| compound | space group | case | functional | remark | result | observed |
|---|---|---|---|---|---|---|
| MoO$_{3}$ | P1, #1 | neutral O vacancy (site 3 of 12), 32-site supercell | DD-RSH-CAM | - | calculated largest spacing between adjacent energy levels near the Fermi level 2.521 eV; calculated energy gap between occupied and unoccupied states 1.160 eV | undoped MoO3 (Pnma): band gap 2.9 eV (direct) |
| FeCr$_{2}$O$_{4}$ | Cmcm, #63 | neutral Cr antisite on the Fe site, 42-site supercell | GW (G₀W₀@r2SCAN) | doubtful | calculated largest spacing between adjacent energy levels near the Fermi level 1.127 eV | undoped FeCr2O4 (Fddd): band gap 2.5 eV (single crystal, 10 K, optical conductivity onset from reflectivity) |
| TaN | I4$_{1}$md, #109 | - | DD-RSH-CAM+SOC | doubtful: the k-points may have missed a band edge, or a crossing of bands | calculated largest spacing between adjacent energy levels near the Fermi level 0.719 eV; calculated energy gap between occupied and unoccupied states 0.719 eV | TaN (ε, hexagonal, P-62m): band gap 0 eV (a metal, no gap) |
| Hf$_{2}$Pt$_{2}$S$_{3}$Se$_{5}$ | - | free-standing 2D crystal | PBEsol | - | calculated largest spacing between adjacent energy levels near the Fermi level 0.556 eV; calculated energy gap between occupied and unoccupied states 0.556 eV | - |
| Hg$_{3}$ZnSeTe$_{3}$ | Pmm2, #25 | substitutional Sb on the Hg site (next to 2 Se and 2 Te), 1 out of 12 | PBEsol | - | calculated largest spacing between adjacent energy levels near the Fermi level 0.340 eV; calculated energy gap between occupied and unoccupied states 0.000 eV | - |
| In$_{6}$GaAlN$_{8}$ | Cm, #8 | neutral N vacancy (site 4 of 8), 32-site supercell | HSE06 | - | calculated largest spacing between adjacent energy levels near the Fermi level 1.831 eV; calculated energy gap between occupied and unoccupied states 0.000 eV | - |
| cubic BaSnO$_{3}$ | - | - | LDA | - | calculated largest spacing between adjacent energy levels near the Fermi level 0.589 eV; calculated energy gap between occupied and unoccupied states 0.589 eV | band gap 3.1 eV (perovskite) |
| 2H-NiBaO₃ | P6₃/mmc | substitutional Hf on the Ni site, site fraction 1/6 | HSE06 | - | calculated largest spacing between adjacent energy levels near the Fermi level 3.159 eV; calculated energy gap between occupied and unoccupied states 3.159 eV | - |
| Ga$_{3}$Al$_{2}$P$_{2}$As$_{3}$ | C2, #5 | substitutional Fe on the Ga site (next to 3 As and 1 P), 1 out of 9 | DD-PBE0 | - | calculated largest spacing between adjacent energy levels near the Fermi level 0.970 eV; calculated energy gap between occupied and unoccupied states 0.970 eV; total spin moment m$_{s}$ of the cell 5 μ_B; largest on-site spin moment 3.557 μ_B | - |
| ordered Ga$_{0.5}$Al$_{0.5}$Sb | R3m, #160 | neutral Cu interstitial, 32-site supercell | HSE06 | - | calculated largest spacing between adjacent energy levels near the Fermi level 0.572 eV; calculated energy gap between occupied and unoccupied states 0.000 eV | - |
| K$_{2}$Zn$_{3}$O$_{4}$ | C2/c, #15 | - | EV93 | - | calculated largest spacing between adjacent energy levels near the Fermi level 1.918 eV; calculated energy gap between occupied and unoccupied states 1.918 eV | - |
| ReCoSr₂O₆ | P2₁/c | - | HSE06 | not the ground state; doubtful | calculated largest spacing between adjacent energy levels near the Fermi level 0.710 eV; calculated energy gap between occupied and unoccupied states 0.710 eV; largest on-site spin moment 2.713 μ_B | - |
| wolframite-type GaTaO4 | P2/c | Ir substituting for Ta, 1 in 4 | r2SCANh | - | calculated largest spacing between adjacent energy levels near the Fermi level 1.830 eV; calculated energy gap between occupied and unoccupied states 0.998 eV; total spin moment m$_{s}$ of the cell 2 μ_B; largest on-site spin moment 0.970 μ_B | undoped GaTaO4 (P2/c): band gap 4.61 eV (powder, diffuse reflectance) |
| Cd$_{3}$O$_{2}$S | Cc, #9 | - | DD-r2SCANH | - | calculated largest spacing between adjacent energy levels near the Fermi level 1.419 eV; calculated energy gap between occupied and unoccupied states 1.419 eV | - |
| ordered In$_{0.25}$Ga$_{0.75}$As | I$\bar{4}$2m, #121 | substitutional Al on the Ga site (site 2 of 2), 1 out of 12 | HSE06 | - | calculated largest spacing between adjacent energy levels near the Fermi level 1.057 eV; calculated energy gap between occupied and unoccupied states 1.057 eV | In0.25Ga0.75As (alloy, F-43m): band gap 1.18 eV (film, strained on GaAs, optical measurement) |
| ordered ZnSe$_{0.25}$Te$_{0.75}$ | P$\bar{4}$3m, #215 | substitutional Sb on the Zn site, 1 out of 16 | SOGGA | - | calculated largest spacing between adjacent energy levels near the Fermi level 1.028 eV; calculated energy gap between occupied and unoccupied states 0.000 eV | - |
| InGa$_{3}$P$_{2}$As$_{2}$ | P$\bar{4}$m2, #115 | neutral Ga antisite on the In site, 32-site supercell | r²SCAN | - | calculated largest spacing between adjacent energy levels near the Fermi level 1.101 eV; calculated energy gap between occupied and unoccupied states 1.101 eV | - |
| BaMnCO$_{3}$F$_{2}$ | P6$_{3}$/m, #176 | substitutional Sr on the Ba site, 1 out of 6 | HSE06 | - | calculated largest spacing between adjacent energy levels near the Fermi level 5.468 eV; calculated energy gap between occupied and unoccupied states 5.468 eV; total spin moment m$_{s}$ of the cell 30 μ_B; largest on-site spin moment 4.347 μ_B | - |
| TaAt$_{4}$ | C2/m, #12 | - | r2SCAN+D3(BJ)-ATM | - | calculated largest spacing between adjacent energy levels near the Fermi level 0.375 eV; calculated energy gap between occupied and unoccupied states 0.375 eV | - |
| Cd$_{4}$Zn$_{2}$Se$_{3}$Te$_{3}$ | P3m1, #156 | substitutional Bi on the Cd site (site 3 of 4), 1 out of 12 | HSE06 | - | calculated largest spacing between adjacent energy levels near the Fermi level 1.301 eV; calculated energy gap between occupied and unoccupied states 0.000 eV | - |
| beta-Ga2O3 | C2/m | - | HSE06 | - | calculated largest spacing between adjacent energy levels near the Fermi level 4.173 eV; calculated energy gap between occupied and unoccupied states 4.173 eV | band gap 4.8 eV (approximate) |
| Zn$_{3}$Ta$_{2}$O$_{8}$ | C2/c, #15 | substitutional Co on the Zn site (site 1 of 2), 1 out of 6 | HSE06 | - | calculated largest spacing between adjacent energy levels near the Fermi level 4.513 eV; calculated energy gap between occupied and unoccupied states 4.513 eV; total spin moment m$_{s}$ of the cell 3 μ_B; largest on-site spin moment 2.686 μ_B | undoped Zn3Ta2O8 (C2/c): band gap 4.5 eV (powder, UV-Vis diffuse reflectance) |
| CsAgTeS$_{3}$ | P2$_{1}$/c, #14 | substitutional Se on the S site (site 3 of 3), 1 out of 12 | HSE06 | - | calculated largest spacing between adjacent energy levels near the Fermi level 2.702 eV; calculated energy gap between occupied and unoccupied states 2.702 eV | undoped CsAgTeS3 (β-KAgTeS3 type): band gap 2.4 eV |
| Ca3Mg2Cu2As4 | P-3m1 | Cd substituting for Cu, 1 in 6 | WC | - | calculated largest spacing between adjacent energy levels near the Fermi level 0.425 eV; calculated energy gap between occupied and unoccupied states 0.000 eV | - |
| HfZr3O8 | I-42m | - | HSE06 | - | calculated largest spacing between adjacent energy levels near the Fermi level 5.828 eV; calculated energy gap between occupied and unoccupied states 5.828 eV | - |
| titanite-type CaGe$_{2}$O$_{5}$ | C2/c, #15 | substitutional Ir on the Ca site, 1 out of 4 | HSE06 | - | calculated largest spacing between adjacent energy levels near the Fermi level 2.240 eV; calculated energy gap between occupied and unoccupied states 2.240 eV; total spin moment m$_{s}$ of the cell 1 μ_B; largest on-site spin moment 0.614 μ_B | - |
| ZrTi$_{2}$Sn$_{2}$S$_{10}$ | P3m1, #156 | neutral O interstitial, 45-site supercell | HSE06+D3(BJ) | - | calculated largest spacing between adjacent energy levels near the Fermi level 0.996 eV; calculated energy gap between occupied and unoccupied states 0.996 eV | - |
| In$_{2}$Si$_{2}$O$_{7}$ | C2/m, #12 | substitutional W on the In site, 1 out of 6 | DSH | - | calculated largest spacing between adjacent energy levels near the Fermi level 3.471 eV; calculated energy gap between occupied and unoccupied states 2.963 eV; total spin moment m$_{s}$ of the cell 3 μ_B | - |
| ordered Hf$_{0.25}$Zr$_{0.75}$S$_{2}$ | P2/m, #10 | substitutional Se on the S site (site 2 of 4), 1 out of 24 | r2SCAN+D3(BJ) | - | calculated largest spacing between adjacent energy levels near the Fermi level 1.154 eV; calculated energy gap between occupied and unoccupied states 1.154 eV | - |
| Cd4GeSe6 | Cc | Li substituting for Cd (site 2 of 4), 1 in 16 | PBEsol | - | calculated largest spacing between adjacent energy levels near the Fermi level 0.773 eV; calculated energy gap between occupied and unoccupied states 0.000 eV | undoped Cd4GeSe6 (Cc): band gap 1.77 eV (single crystal, direct, photocurrent quantum yield spectra) |
| tetradymite Bi$_{2}$Te$_{2}$S | - | substitutional Si on the Bi site, 1 out of 14 | r2SCAN+D3(BJ) | - | calculated largest spacing between adjacent energy levels near the Fermi level 0.226 eV; calculated energy gap between occupied and unoccupied states 0.226 eV | undoped Bi2Te2S (R-3m): band gap 0.22 eV (polycrystal, from the Seebeck coefficient against temperature) |
| alpha-SrTa$_{2}$O$_{6}$ | - | substitutional Ru on the Ta site, 1 out of 8 | DSH | - | calculated largest spacing between adjacent energy levels near the Fermi level 4.280 eV; calculated energy gap between occupied and unoccupied states 4.280 eV; total spin moment m$_{s}$ of the cell 3 μ_B; largest on-site spin moment 1.931 μ_B | undoped SrTa2O6 (Pnma): band gap 4.4 eV (powder, diffuse-reflection absorption spectroscopy) |